Simulation summary

Formula & Space group & Case & Theory & Remark & Result & observed \\
\hline
Zn$_{2}$Hf$_{7}$O$_{16}$ & R-3 & - & HSE06 & - & calculated direct gap E$_{g}$,dir 4.898 eV & - \\
double perovskite LiLa$_{2}$RuO$_{6}$ & - & -1% uniaxial strain parallel to [100] & r2SCAN & - & average volume per atom 12 Å3/atom & unstrained LiLa2RuO6 (P21/c): volume 12.20 Å³/atom (diffraction) \\
Ta$_{2}$CuCo$_{3}$Ni$_{2}$ & Cmmm & - & r2SCAN & - & average DOS within approximately ±0.2 eV of the Fermi level 0.324 states/eV per atom; arithmetic mean of the Voigt and Reuss shear moduli 118.5 GPa; Young's modulus (Voigt–Reuss–Hill average) 306.1 GPa; ν (Hill average) 0.292; speed of sound (longitudinal, polycrystalline) 5.685 km/s; S-wave velocity of the polycrystalline material 3.082 km/s & - \\
Cu$_{2}$C$_{3}$S$_{3}$ & P-1 & P = 6 GPa & r2SCAN & - & calculated bandgap energy 0.0 eV & - \\
Sr$_{4}$Ti$_{3}$O$_{10}$ & I4/mmm & P = 12 GPa & PBEsol & - & directional harmonic mean hole mass ⟨1/m$_{h}$*⟩⁻¹ 1.400 m_0 & - \\
Cs2PoI6 & Fm-3m & - & N12 & - & lowest zone-center optical phonon frequency (negative if imaginary) 10.33 cm⁻¹; direction-averaged optical dielectric constant 4.526; directionally averaged long-wavelength refractive index 2.127; birefringence (n$_{e}$ − n$_{o}$) 0.000 & - \\
Cd$_{5}$Hg$_{2}$STe$_{6}$ & Cm & under biaxial strain of +1.2% in the (001) plane & HSE06 & - & distance from tellurium to the furthest atom in its first coordination sphere 2.891 Å; out-of-plane strain ε$_{⊥}$ for the (001) orientation -1.358 % & - \\
ZrPo & P6$_{3}$/mmc & - & PBEsol & without LO-TO splitting & ω$_{max}$(Γ) 182 cm⁻¹ & - \\